crystal & space group & system & functional & result & experiment \\
\hline
cubic Cu (copper) & Fm$\bar{3}$m & - & LAK & cell volume per atom 12.2 Å³/atom & volume 11.81 Å³/atom (diffraction) \\
hexagonal TaIrGe & P$\bar{6}$2m & - & PBEsol & cell volume per atom 15.3 Å³/atom & - \\
trigonal CaZrTeO$_6$ & P312 & - & PBEsol & lowest zone-center optical phonon frequency (negative if imaginary) 77.57 1/cm; average ε$_∞$ 3.888; mean phonon thermal conductivity κ$_{ph}$ at a temperature of 300 K 4.904 W/m·K; lattice thermal conductivity κ$_⊥$ (normal to c) at room temperature 5.785 W/m·K; lattice thermal conductivity in the c direction at room temperature 3.143 W/m·K; mean phonon thermal conductivity κ$_{ph}$ at room temperature, excluding phonon-isotope scattering 4.955 W/m·K & - \\
monoclinic BaSr$_3$Sn$_2$Te$_6$ & Cm & - & PBEsol & enthalpy of formation -1.23 eV per atom & - \\
orthorhombic Sc$_2$TiN$_2$ & Immm & - & LDA & enthalpy of formation -1.83 eV per atom & - \\
tetragonal SrGe$_2$Bi & P4/mmm & - & LAK & cell volume per atom 27.2 Å³/atom & - \\
InAl2P3 & P3m1 & at 3 GPa & r²SCAN & calculated electronic band gap 1.48 eV & - \\
2H-WTe2 & P63/mmc & -0.8% uniaxial strain along [0001] & LDA & calculated minimum vertical band gap 1.071 eV & - \\
L10 IrMn & P4/mmm & - & PBEsol & cell volume per atom 12.6 Å³/atom & volume 13.53 Å³/atom (diffraction) \\
tetragonal PdAu$_3$Zn$_4$ & P4/mmm & - & PBEsol & cell volume per atom 14.9 Å³/atom & - \\
tetragonal LaRu$_2$GeP & I4mm & - & LDA & density of states within about 0.2 eV of the Fermi energy 0.446 states/eV per atom & - \\
tetragonal MgYNO & P4/mmm & - & SCAN & effective mass of electrons 0.30 m_e & - \\